monoclinic Ca1 P1 Pt3 (C2/m), neutral missing Pt atom (9-fold site), 30-atom host supercell, chemical potentials taken from the elemental phases; MS-PBEl (remark: doubtful: it includes the strain energy of another functional's geometry); defect formation enthalpy ΔHf 0.7 eV
monoclinic Br4 I2 Rb2 Ti1 (C2/m), (010) surface plane, t_film = 3.7 Å; AM05 (remark: doubtful: it includes the strain energy of another functional's geometry); E_surf 0.1 J m-2
hexagonal C1 Ca1 F1 O3 Rb1 (P-6m2), (11-20) surface plane, t_film = 7.7 Å; HSE12; calculated Eg (direct) 5.706 eV
monoclinic Ag4 S2 Se3 Te1 (Cm); DFT-r2SCAN; density of states within about 0.4 eV of the Fermi energy 0.386 states/eV per atom; mixing enthalpy with respect to C2/m Ag2Te2S and C2/m Ag2Se2S -4.298 meV/atom
Y2Pt (Pnma), (001) surface, 17.4 Å film; DFT-PBEsol; calculated band gap 0.0 eV
rhombohedral C1 Zr2 (R-3m), (11-20) surface plane, t_film = 8.3 Å; MS0; E_vac − EF 3.0 eV
monoclinic Mg13 Mn1 (C2/m); DFT-r2SCAN (remark: not the ground state); atomic volume 22 Å³/atom
TaVMo6 (P4/mmm), Sc substituting for Ta, 1 in 4; DFT-PBEsol; density of states within about 0.4 eV of the Fermi energy 0.591 states/eV per atom
monoclinic Cd1 Se6 Zn5 (Cm), P-on-Se substitution (site 1 of 6), substitution level 1/18; r²SCAN+D3(BJ); calculated widest band gap in the vicinity of the Fermi level 1.724 eV; calculated energy of the lowest unoccupied state relative to the highest occupied state 0.000 eV [measured: undoped Cd1 Se6 Zn5 (alloy, F-43m): band gap = 2.43 eV (295 K, free-exciton photoluminescence)]
monoclinic Ag7 Au3 (C2/m), (110) surface plane, t_film = 7.8 Å; DFT-r2SCAN; density of states within about 0.2 eV of the Fermi energy 0.286 states/eV per atom
trigonal Cs2 F6 Rh1 (P-3m1); DFT-r2SCAN (remark: doubtful: the run may have ended in a false, metastable or unconverged electronic or spin state); max. atomic spin moment ms 0.684 μ_B
xifengite (Fe5Si3), In-on-Fe substitution (15-fold site), substitution level 1/20; SCAN+rVV10; density of states within about 0.4 eV of the Fermi energy 0.586 states/eV per atom; electron spin polarization in an energy window around EF -53.77 %; max. atomic spin moment ms 2.308 μ_B
monoclinic Hf1 N1 Ti1 (C2/m), neutral interstitial Hf, 36-atom host supercell; DFT-r2SCAN; max. displacement of host atoms 0.271 Å
rhombohedral Ga8 Pt6 Si1 (R-3), (10-11) surface plane, t_film = 11.7 Å; DFT-HSE06; E_vac − EF 4.7 eV
orthorhombic As2 Ga4 N1 P1 (Pmm2), Sb-on-P substitution, substitution level 1/4; DFT-PBEsol; ΔE_sub 0.8 eV
NbWSe2Te2 (P3m1), V substituting for Nb (next to 3 Se and 3 Te), 25% V; DFT-PBEsol (remark: doubtful); total spin magnetic moment of the cell 0.896 μ_B